Y2SnTe4 (P-1), C2/m order by PET-OMAD-S (machine-learned potential) => atomic volume 34 Å^3/atom
triclinic C₆H₄F₈N₂O₆ (P-1, #2), +0.8% biaxial strain in the (100) plane by PET-OMat-S+D3(BJ) (machine-learned potential) => atomic volume 12 Å^3/atom; vs lab value: unstrained C6H4F8N2O6 (P-1): volume = 11.69 Å³/atom (293 K, diffraction)
monoclinic Ta₂Nb₇ (C2/m, #12), at 6 GPa by DFT (r2SCAN) => atomic volume 17 Å^3/atom
rhombohedral Nb₂RuCo₃ (R-3m, #166), +3% biaxial strain in the (0001) plane by MACE-MPA-0 (machine-learned potential) => atomic volume 14 Å^3/atom